Compound & Symmetry & Case & Functional & Remark & Result & lab value \\
\hline
Hf$_2$ZrTiN$_4$ & Pmm2 & -1% equibiaxial strain in (001) & DFT-PBE & - & density of states N(E) averaged over approximately E$_F$ ± 0.2 eV 0.353 states/eV per atom; E$_{strain}$ 3.889 meV per atom; mean in-plane stress (negative in compression) -5.335 GPa & - \\
ordered Hg$_{0.5}$Mg$_{0.5}$Se & P6$_3$mc & - & DFT-r2SCAN & - & E$_f$ -0.84 eV per atom & - \\
SnGeO4 & F-43m & - & DFT-PBE & - & E$_f$ -1.32 eV per atom & - \\
ordered ZnSe$_{0.5}$Te$_{0.5}$ & P-4m2 & - & PBE+D3(BJ) & - & cell volume per atom 25.3 Å^3/atom & - \\
GaAlPSb & P3m1 & - & MACE-MPA-0 (machine-learned potential) & without LO-TO splitting & highest Γ-point phonon frequency 407 cm⁻¹ & - \\
GaAl$_2$Sb$_3$ & I-4m2 & uniaxial strain ε = -1% along [001] & DFT-r2SCAN & - & average electron effective mass 0.13 m0 & - \\
tellurium-I & - & - & r²SCAN+D3(BJ) & - & cell volume per atom 34.1 Å^3/atom & volume 34.00 Å³/atom (diffraction) \\
ordered Ge$_{0.5}$Sn$_{0.5}$Se$_2$ & - & atomically thin sheet & DFT-PBEsol & - & ionisation energy 5.73 eV & - \\
TaOS & Cmmm & external pressure of 8 GPa & PET-OMat-S (machine-learned potential) & - & cell volume per atom 14.9 Å^3/atom & - \\
ordered InSb$_{0.25}$P$_{0.75}$ & P-43m & (001) biaxial strain, ε$_∥$ = +2.4%, ε$_⊥$ = 0 & GFN1-xTB (tight binding) & - & E$_{strain}$ 12.70 meV per atom; mean in-plane stress (negative in compression) 2.846 GPa & - \\
CdZn$_2$O$_3$ & I-4m2 & +0.75% equibiaxial strain in (001) & PET-MAD-S 1.6+D3(BJ) (machine-learned potential) & without LO-TO splitting & highest Γ-point phonon frequency 530 cm⁻¹ & - \\
CoZnO$_3$ & R-3 & - & DFT-r2SCAN & - & net magnetic moment μ 0.20 μ_B/atom & - \\
Cr$_2$OSI$_2$ & Pmm2 & - & r²SCAN+rVV10 & - & E$_f$ -1.14 eV per atom & - \\
Ge$_2$In$_2$O$_5$ & P-3m1 & - & DFT (LDA) & - & E$_f$ -1.32 eV per atom & - \\
pyrite-type iridium dioxide & - & - & DFT-r2SCAN & - & E$_f$ -0.86 eV per atom & IrO2 (P42/mnm): formation enthalpy -250 kJ/mol \\
WVO$_4$ & P-42$_1$m & - & DFT-PBE & - & E$_f$ -2.16 eV per atom & - \\